Crystal & Space group & System & Functional & Result & observed \\
\hline
Mo$_3$S$_5$Se & P3m1 & - & LDA & atomic volume 17.2 Å3/atom & - \\
Bi2N & R-3m & - & rVV10 & atomic volume 22.8 Å3/atom & - \\
In$_2$Cu$_3$Ge & P6/mmm & - & r2SCAN & atomic volume 17.5 Å3/atom & - \\
CoVSi & F$\bar{4}$3m & - & PBEsol & conduction-band effective mass 0.34 m_e & - \\
InGaPSb & Pm & - & HSE06 & Ga–neighbour distance averaged over the 4 closest atoms 2.535 angstrom & - \\
InTaO4 & Cmmm & +1% uniaxial strain along [100] & r2SCAN & lowest zone-center optical phonon frequency (negative if imaginary) 50.11 cm⁻¹; κ$_l$,avg (300 K) 16.12 W/(m K); average lattice thermal conductivity of the isotopically pure crystal at 300 K 16.14 W/(m K) & - \\
MgSiO3 post-perovskite & Cmcm & - & PET-MAD-S 1.6 (machine-learned potential) & atomic volume 8.1 Å3/atom & MgSiO3 (Pbca): volume = 10.41 Å³/atom (diffraction) \\
In$_3$B$_2$As$_5$ & R3m & - & SCAN & calculated band-gap energy 0.00 eV & - \\
Pt$_5$Ta & Cmmm & under 4 GPa pressure & r²SCAN+SOC & mean density of states in a window of roughly ±0.2 eV centred on E$_F$ 0.676 states/eV per atom & - \\
Cu$_3$Pd & I4/mmm & - & HSE06 & atomic volume 12.8 Å3/atom & Cu3Pd (P4/mmm): volume = 12.50 Å³/atom (diffraction) \\
KRbBr$_2$F$_2$ & Cmcm & - & optB86b-vdW & calculated band-gap energy 2.07 eV & - \\
AlB4Sb5 & R3m & - & PET-OMat-S (machine-learned potential) & C44 44.17 GPa; Poisson's ratio (Voigt–Reuss–Hill average) 0.235; empirically predicted hardness H$_V$ 7.752 GPa; v$_L$ (polycrystal) 5.166 km s⁻¹; shear sound speed (polycrystalline) 3.041 km s⁻¹; θ$_D$ from the mean sound velocity 367.8 K & - \\